Within GGA-PBE, CsRbI8 (space group Pc, no. 7) (ε_biax = -2% in the (001) plane) is found to have a calculated Eg^dir of 1.818 eV. W4SSe7 (space group P3m1, no. 156) (uniaxially strained by -1% along [11-20]) was studied in GFN1-xTB (tight binding), where its calculated bandgap energy equals 1.1 eV. hexagonal CdS was studied in rev-vdW-DF2, where its atomic volume equals 26 Å³ per atom. In the lab, it shows a volume of 25.12 Å³/atom (diffraction). Within GW (G₀W₀@PBE), Zr2Fe2AsI (space group R3m) (at 5 GPa) is found to have a calculated Eg^dir of 0.514 eV. Within GGA-PBEsol, Pb2TiVO6 (space group P4/mmm) is found to have a density of states N(E) averaged over approximately EF ± 0.2 eV of 0.249 states/eV per atom, a spin polarisation near the Fermi level of 57.12 % and a largest atomic spin magnetic moment of 0.582 μB. Within HSEsol, CdMnTe2 (space group P-3m1, no. 164) is found to have a calculated bandgap energy of 0.0 eV. Experiment gives CdMnTe2 (alloy, F-43m) a band gap of 2.1 eV (293 K, optical absorption edge). NbW3S3Se5 (space group Pm, no. 6) was studied in PBE+D3(BJ), where its minimum first-shell distance around Nb equals 2.435 angstrom and its maximum distance from Nb to its first-shell neighbors equals 2.582 angstrom. K2Se (space group Fm-3m, no. 225) (using the Rb2Se cell parameters) was studied in HSE06@PBE, where its calculated bandgap energy equals 2.6 eV.